Calculated properties

Calculations on MgIn<sub>2</sub>Te<sub>4</sub> [P-42m] with PBEsol+D3(BJ) yield a volume per atom of 33.1 Å³/atom.
With r2SCAN meta-GGA, we obtain for Au<sub>2</sub>In<sub>2</sub>B [Immm] (cell parameters taken from Ir<sub>2</sub>In<sub>2</sub>B) an avg. NN distance r<sub>NN</sub> of 2.447 Å and an average Au-site bond length (2 nearest neighbors) of 2.193 Å.
Calculations on Ga<sub>2</sub>NP [Cm] with rVV10 yield a density of states within about 0.4 eV of the Fermi energy of 0.084 states/eV per atom and a highest Gamma-point phonon wavenumber of the calculated cell of 538.0 cm^-1.
Calculations on ordered PdTe<sub>1.75</sub>Se<sub>0.25</sub> [P3m1] with HSE06 hybrid DFT yield a computed bandgap energy of 0.00 eV.
With HSE06 hybrid DFT, we obtain for InAu<sub>2</sub>Sb [R-3m] a volume per atom of 23.0 Å³/atom.
Calculations on SnGeO4 [P-421m] with r2SCAN+rVV10 yield a volume per atom of 10.6 Å³/atom.
With DFT (PBEsol), we obtain for RbCl<sub>2</sub> [I4/mmm] (cell parameters taken from CsCl<sub>2</sub>) a frequency of the lowest Γ-point optical mode (negative values denote imaginary frequencies) of 22.60 cm^-1, an average high-frequency dielectric constant of 2.863, a zero-frequency electronic refractive index (directional average) of 1.692 and a linear birefringence (e-ray index minus o-ray index) of 0.634.
With DFT (PBEsol), we obtain for Na<sub>2</sub>Li<sub>2</sub>ZrO<sub>4</sub> [C2/m] a frequency of the lowest Γ-point optical mode (negative values denote imaginary frequencies) of 146.7 cm^-1, an average high-frequency dielectric constant of 3.312, a κ<sub>l</sub>,avg (300 K) of 8.132 W m⁻¹ K⁻¹, a Tr(κ<sub>L</sub>)/3 at 300 K with zero isotopic mass variance of 8.191 W m⁻¹ K⁻¹ and a zero-frequency electronic refractive index (directional average) of 1.820.
Calculations on NaCuAsO<sub>4</sub> [I-4] with DFT (PBEsol) (remark: doubtful) yield an orientationally averaged effective hole mass (harmonic average) of 3.214 mₑ.
Calculations on Zn4Ag3 [I4/mmm] with r2SCAN meta-GGA yield a volume per atom of 15.4 Å³/atom.
Calculations on MgCuPd<sub>2</sub> [P4/mmm] with rVV10 yield a Fermi velocity averaged over the Fermi surface of 7.503 10⁵ m/s.
With DFT (PBEsol), we obtain for Sr<sub>2</sub>SbSnP [P2<sub>1</sub>/m] a polycrystalline transverse sound velocity of 1.667 km/s and a Debye characteristic temperature from elastic data of 174.7 K.
With optPBE-vdW, we obtain for ordered CaIn<sub>1.5</sub>Ga<sub>0.5</sub>Te<sub>4</sub> [Pm] (+3.6% (010) biaxial strain) a volume per atom of 36.6 Å³/atom.
Calculations on PdAuCuSn<sub>2</sub> [P3m1] with r2SCAN meta-GGA yield a computed bandgap energy of 0.00 eV.
With DD-r2SCANH, we obtain for KO [P-6m2] a computed minimum direct band gap of 6.248 eV.
With OFR2, we obtain for AlSnS<sub>2</sub> [R-3m] a density of states within about 0.2 eV of the Fermi energy of 0.175 states/eV per atom and a Fermi velocity averaged over the Fermi surface of 8.720 10⁵ m/s.
With GFN1-xTB (tight binding), we obtain for Ga<sub>4</sub>BAs<sub>5</sub> [R3m] (ε_[11-20] = +1%, uniaxial) a strain energy of 0.525 meV atom⁻¹ and a uniaxial stress (tension positive) of 0.779 GPa.
With r2SCAN meta-GGA, we obtain for TaNb<sub>2</sub> [Cmmm] (remark: without LO-TO splitting) a maximum zone-center phonon frequency (no LO-TO splitting) of 207 cm^-1.
Calculations on PdCl<sub>3</sub>F [Cm] with DFT (PBEsol) yield a formation enthalpy of -0.54 eV/atom.
With PBEsol+D3(BJ), we obtain for rock-salt CdS [Fm-3m] (ε_[001] = +3%, uniaxial) a frequency of the lowest Γ-point optical mode (negative values denote imaginary frequencies) of 93.82 cm^-1.
Calculations on Mg3N2 [R-3c] (at 4 GPa) with r2SCAN meta-GGA yield a (V − V<sub>0</sub>)/V<sub>0</sub> of -2.990 %.
With r2SCAN+SOC, we obtain for ZrGa<sub>2</sub> [P6/mmm] (+3% shear deformation between [0001] and [11-20]) a density of states within about 0.2 eV of the Fermi energy of 0.168 states/eV per atom, a strain energy of 4.184 meV atom⁻¹ and a shear stress of 2.519 GPa.
With HSE06 hybrid DFT, we obtain for Ba<sub>2</sub>CaPb<sub>3</sub>S<sub>6</sub> [C2/m] a computed bandgap energy of 2.44 eV.
With r2SCAN meta-GGA, we obtain for ordered Ba<sub>0.25</sub>Sr<sub>0.5</sub>Ca<sub>0.25</sub>Se<sub>0.5</sub>S<sub>0.5</sub> [P2/m] (remark: doubtful) an average electron effective mass of 0.42 mₑ.
Calculations on V<sub>5</sub>RuGe<sub>2</sub> [P-4m2] with DFT (PBEsol) yield a frequency of the lowest Γ-point optical mode (negative values denote imaginary frequencies) of 149.2 cm^-1, a phonon resistivity ρ<sub>ph</sub> perpendicular to c at T = 300 K of 63.54 μΩ cm, a c-axis ρ<sub>e</sub>-ph at 300 K of 51.62 μΩ cm, a λ of 0.439 and an electron mean free path at 300 K of 3.102 nm.
With HSEsol, we obtain for ordered Cd<sub>0.75</sub>Hg<sub>0.25</sub>S<sub>0.5</sub>Te<sub>0.5</sub> [P3m1] (ε_[0001] = +1%, uniaxial) a computed minimum direct band gap of 0.407 eV, a strain energy of 0.104 meV atom⁻¹ and a uniaxial stress (tension positive) of 0.652 GPa.
With mTASK, we obtain for BaInSnH [P3m1] an orientationally averaged effective hole mass (harmonic average) of 0.080 mₑ.
With r2SCAN+D3(BJ), we obtain for La2H2ClI3 [P3m1] a frequency of the lowest Γ-point optical mode (negative values denote imaginary frequencies) of 16.69 cm^-1.
As measured, MgZn2O3 (alloy, P63mc) has a band gap of 3.99 eV (film, optical transmission). With HSE06 hybrid DFT, we obtain for MgZn<sub>2</sub>O<sub>3</sub> [P3m1] a computed minimum direct band gap of 2.840 eV.
Calculations on ZrW2SSe5 [P3m1] with DFT (PBEsol) yield a density of states within about 0.2 eV of the Fermi energy of 0.340 states/eV per atom.
Calculations on monoclinic InK2RbCl4 [P2/m] with DFT (PBEsol) yield a volume per atom of 31.7 Å³/atom.
Calculations on Zr2CuAs4 [P-4m2] with r2SCAN meta-GGA yield a phonon resistivity ρ<sub>ph</sub> perpendicular to c at T = 300 K of 13.16 μΩ cm, a c-axis ρ<sub>e</sub>-ph at 300 K of 102.6 μΩ cm, a λ of 0.299 and an electron mean free path at 300 K of 11.36 nm.